DFT results

compound  symmetry  case  expt.  functional  remark  result
Ge2Si  P31m, #157  Mn atom occupying a Si lattice site (MnSi), 1/12 substitution  -  DFT (r2SCAN)  -  lattice parameter a 6.821 angstrom; lattice parameter c 6.527 angstrom; average bond length at the dopant site (4 nearest neighbors) 2.441 angstrom; relative change in volume per atom 0.617 %
LaIr2CoAl4  R-3m  Rh substituting for Ir, 1 in 8  -  DFT-LDA  -  electronic DOS in a window of about ±0.4 eV centered on the Fermi energy 0.442 states/eV per atom
Pt2Cu3Zn3  Pmmm  neutral Zn vacancy (site 1 of 3), 32-atom cell, from the pure elements  -  SOGGA11  doubtful: it includes the strain energy of another functional's geometry  formation enthalpy 1.12 eV
ScPd5Ag2 intermetallic  I4/mmm, #139  -  -  MACE-MPA-0 (machine-learned potential)  -  G_VRH 42.60 GPa; Hill Young's modulus EH 114.0 GPa; second-order elastic constant C11 152.7 GPa; second-order elastic constant C12 96.64 GPa; second-order elastic constant C13 102.5 GPa; second-order elastic constant C33 148.2 GPa
tungsten dioxide(110)  Fm-3m, #225  d_slab = 13.8 Å  -  HSE12s  doubtful: it includes the strain energy of another functional's geometry  specific surface energy 0.30 J/m2
Ta5W intermetallic  P4/mmm, #123  (110) slab, d_slab = 9.2 Å  -  DFT-LDA  -  computed band-gap energy 0.00 eV
Cu2InSn intermetallic  Pmmn, #59  -  -  DFT-LDA  -  computed band-gap energy 0.00 eV
MgPb2Sn2S5 (magnesium lead tin sulfide)  R3m, #160  (11-20) slab, d_slab = 6.0 Å  -  DFT (PBEsol)  -  electron affinity χ 3.95 eV
Sc4PdAu2Ga intermetallic  R-3m, #166  neutral Pd antisite on the Sc site (PdSc) (14-fold site), 32-atom cell, chemical potentials of the pure elements  -  DFT (r2SCAN)  -  formation enthalpy 0.31 eV
TaMoCo5Pt  Amm2  Zr substituting for Ta, 25% Zr  -  DFT (PBEsol)  -  electronic DOS in a window of about ±0.4 eV centered on the Fermi energy 0.900 states/eV per atom; spin polarization near the Fermi level -8.94 %; total magnetization of the cell 7.572 Bohr magnetons; largest on-site spin moment 0.540 Bohr magnetons
LaAuZn2Ge (lanthanum gold zinc germanide)  I4mm, #107  -  -  PET-OMat-S (machine-learned potential)  -  second-order elastic constant C44 43.28 GPa; ν_VRH 0.316; polycrystalline P-wave velocity 3.779 km s⁻¹; shear sound speed (polycrystalline) 1.959 km s⁻¹; elastic Debye temperature θD 238.2 K
beta-Nb2C  P-31m  B substituting for C (site 2 of 2), 1 in 9  -  DFT (r2SCAN)  -  lattice parameter a 5.444 angstrom; lattice parameter c 4.960 angstrom; average bond length at the dopant site (6 nearest neighbors) 2.230 angstrom; relative change in volume per atom 0.738 %
KC2N2I  C2/m, #12  neutral N vacancy (VN), 24-atom simulation cell  -  AM05  -  computed largest gap near EF 2.109 eV; computed HOMO-LUMO gap 0.000 eV
Sc3PdAl3Si2 (scandium palladium aluminum silicide)  P31m, #157  As atom occupying a Si lattice site (AsSi), 1/6 substitution  -  r2SCAN-L  doubtful: the average over energy may be far from the value at the Fermi level itself, and can even change the other way  electronic DOS in a window of about ±0.4 eV centered on the Fermi energy 0.457 states/eV per atom
EuCuOSe  P4/nmm, #129  -  a = 3.936, c = 8.716 Å  DFT (PBEsol)  -  lattice parameter a 3.925 angstrom; lattice parameter c 8.720 angstrom; density 7.677 g/cm³; ⟨dNN⟩ 2.364 angstrom; shortest interatomic distance d_min 2.269 angstrom
Hf2Ta3Ge4 (hafnium tantalum germanide)  P2_1/c, #14  neutral Ge antisite on the Ta site (GeTa) (14-fold site), 36-atom simulation cell  -  DFT (PBEsol)  -  electronic DOS in a window of about ±0.4 eV centered on the Fermi energy 0.376 states/eV per atom
FeBiO4  I41md  neutral O vacancy (2-fold site), 36-atom cell  -  HSEsol  doubtful: the cells may be in different spin or electronic states, so their differences needn't come from the stated change  total magnetization of the cell 20.07 Bohr magnetons; largest on-site spin moment 3.899 Bohr magnetons
MoRuCoAl9 intermetallic  R3, #146  Ni atom occupying a Co lattice site (NiCo), 1/4 substitution  -  r2SCAN+rVV10  doubtful: it includes the strain energy of another functional's geometry  ΔE_sub -0.62 eV
MgYAl intermetallic  P6_3/mmc, #194  (10-10) slab, d_slab = 17.4 Å  -  HSEsol  -  computed band-gap energy 0.00 eV
potassium hexafluorostannate  P-3m1, #164  -  -  DFT-LDA  -  formation energy -2.96 eV per atom
Rh5NiS8  I-4m2  neutral Ni-on-S antisite (next to 1 Ni and 3 Rh), 28-atom cell  -  hybrid DFT (HSE06)  -  electronic DOS in a window of about ±0.4 eV centered on the Fermi energy 0.420 states/eV per atom
Nb4VIr5 intermetallic  P4/mmm, #123  -  -  PET-MAD-S 1.6 (machine-learned potential)  -  lowest zone-center optical phonon frequency (negative if imaginary) 43.73 cm^-1
Sc2InSe (scandium indium selenide)  R-3m, #166  (11-20) slab, d_slab = 7.3 Å  -  DFT (r2SCAN)  -  ⟨dNN⟩ 2.723 angstrom; extent of the slab's atomic coordinates along the surface normal 6.182 angstrom; shortest interatomic distance d_min 2.621 angstrom
In4TeSe2S  Pm  Sn substituting for In (site 4 of 8), 1 in 16  -  DD-RSH-CAM  -  computed largest gap near EF 0.250 eV; computed HOMO-LUMO gap 0.000 eV
molybdenum phosphide  -  slab cut parallel to the (110) plane, thickness ≈ 8 Å, N substituted for the outermost P  -  DFT (r2SCAN)  -  electronic DOS in a window of about ±0.2 eV centered on the Fermi energy 0.694 states/eV per atom
MnAu4Al2  I4/mmm  neutral Mn vacancy, 28-atom cell  -  hybrid DFT (HSE06)  -  electronic DOS in a window of about ±0.4 eV centered on the Fermi energy 0.319 states/eV per atom; spin polarization near the Fermi level -0.37 %; largest on-site spin moment 4.364 Bohr magnetons
SrZn2 intermetallic  P6_3/mmc, #194  Cd atom occupying a Zn lattice site (CdZn) (6-fold site), 1/24 substitution  -  DFT (r2SCAN)  -  electronic DOS in a window of about ±0.4 eV centered on the Fermi energy 0.488 states/eV per atom
In5PAs2Sb2  Imm2, #44  -  -  PET-OMat-S (machine-learned potential)  -  atomic volume 31.6 Å^3/atom
MgAg2GeSe4(100)  I-4, #82  d_slab = 14.8 Å  -  HISS  -  electron affinity χ 4.97 eV
Ga8P5Sb3  R3, #146  neutral P vacancy (VP) (site 1 of 3), 32-atom cell, chemical potentials of the pure elements  -  hybrid DFT (HSE06)  doubtful: it includes the strain energy of another functional's geometry  formation enthalpy 1.73 eV
RbFeMo2O8  P-3  (10-10) surface, 14.8 Å film  -  AM05  not the ground state  net spin moment 0.42 μB/atom
V3FeGaSe8 (vanadium iron gallium selenide)  R3m, #160  neutral vanadium vacancy (Vac_V), 26-atom simulation cell  -  OFR2  doubtful: the cells may differ in a second way, such as a distortion that only some of them made, so their differences needn't come from the stated change  electronic DOS in a window of about ±0.4 eV centered on the Fermi energy 0.432 states/eV per atom; spin polarization near the Fermi level 17.48 %; total magnetization of the cell 10.93 Bohr magnetons; largest on-site spin moment 2.406 Bohr magnetons